Simulation summary

Q: What does DFT (PBE) give for a (110) slab of aluminium (Al) (17.0 Å thick film)?
A: The work function is 3.96 eV.
In experiments on it, the work function is 4.28 eV (fcc, (110) face).